When PtS2Se2Sn [#10] is calculated with r2SCAN+rVV10, the volume is 22.7 A^3/atom. We ran rSCAN on WC-type niobium nitride [#187] and found that its volume is 10.8 A^3/atom. In the lab, NbN (P-6m2) shows a volume of 10.44 Å³/atom (diffraction). When YSc3AlN5 [Cm] is calculated with PET-OMat-S+D3(BJ) (machine-learned potential), the volume is 11.4 A^3/atom. When N2NbZr [#123] (-4.5% isotropic strain within the (001) plane) is calculated with PET-OMat-S (machine-learned potential), the volume is 10.8 A^3/atom. When CN2Nb4Ta2 [#5] (+0.5% strain applied along the [001] axis) is calculated with GGA-PBEsol, the volume is 13.5 A^3/atom. When nickel oxide (NiO) [#225] is calculated with PET-OMat-S (machine-learned potential) (remark: not the ground state), the volume is 9.4 A^3/atom. When it is measured, the volume is 9.08 Å³/atom (diffraction). We ran MACE-MPA-0+D3(BJ) (machine-learned potential) on AgAlO8Pt3 [#160] (-1% isotropic strain within the (0001) plane) and found that its volume is 11.7 A^3/atom. When Pd5PtSi3 [#38] (+2.25% strain applied along the [001] axis) is calculated with SevenNet-0 (machine-learned potential), the volume is 14.7 A^3/atom.